Task: estimate the GW (G0W0 from r²SCAN) result for barium monoferrite (BaFe2S4) (space group #87).
Answer: calculated band gap Eg 2.6 eV

Task: estimate the r²SCAN+D3(BJ) result for monoclinic indium telluride (In2Te5) (space group #12) (under uniaxial strain of +0.75% in the [010] direction).
Answer: unit-cell edge length a 13.62 angstrom, unit cell dimension b 4.364 angstrom, c 9.949 angstrom, crystal density 5.899 g cm⁻³, nearest-neighbor distance averaged over all atoms 2.817 angstrom and shortest Te nearest-neighbour distance 2.742 angstrom

Task: estimate the TASK result for tetragonal sodium indium aluminum sulfide (Na2InAlS4) (space group #82) (remark: doubtful).
Answer: directional harmonic mean hole mass ⟨1/mh*⟩⁻¹ 1.008 m0

Task: estimate the DFT (PBEsol) result for orthorhombic Sr2Ni2Si5Ge (space group #38).
Answer: electronic DOS in a window of about ±0.2 eV centered on the Fermi energy 0.307 states/eV per atom

Task: estimate the PET-MAD-S 1.6+D3(BJ) (machine-learned potential) result for hexagonal platinum sulfide (PtS2) (space group #186).
Answer: mean atomic volume 19 A^3/atom
As measured, PtS2 (P-3m1) has a volume of 18.26 Å³/atom (diffraction).

Task: estimate the hybrid DFT (HSE06) result for orthorhombic Ga2SSe2 (space group #44) (under biaxial strain of +2% in the (001) plane, other dimensions fixed).
Answer: calculated band gap Eg 2.4 eV

Q: What does DFT (PBEsol) give for tetragonal tin telluride (Sn3Te) (space group #123)?
A: The mean atomic volume is 29 A^3/atom.

Task: estimate the hybrid DFT (HSE06) result for LaPtNiGa (space group R3m).
Answer: heat of formation -0.9 eV/atom

Q: What does DFT (r2SCAN) give for trigonal lithium titanium fluoride (Li2TiF6) (space group #162) (remark: without LO-TO splitting)?
A: The highest-frequency Γ mode without LO–TO splitting is 605 cm^-1.

Task: estimate the DFT (PBEsol) result for HgInPSe (space group R3m) (remark: without LO-TO splitting).
Answer: highest-frequency Γ mode without LO–TO splitting 300 cm^-1

Task: estimate the DFT (PBEsol) result for triclinic HgSc2SeTe3 (space group #1) (keeping the HgAl2SeTe3 lattice).
Answer: calculated lowest direct bandgap 1.372 eV

Q: What does r²SCAN0 give for rhombohedral ZnSb2Te (space group #160)?
A: The calculated band gap Eg is 0.8 eV.